Calculated properties

With HSE06+D3, we obtain for WMoSe4 (space group Cm) (at 6 GPa) a cell volume per atom of 18.2 Å3/atom.

Calculations on BaCu<sub>2</sub>GeS<sub>4</sub> (space group P3<sub>1</sub>21) with PET-OMat-S (machine-learned potential) yield a cell volume per atom of 22.1 Å3/atom. Experimentally, BaCu2GeS4 (P31) has a volume of 21.65 Å³/atom (diffraction).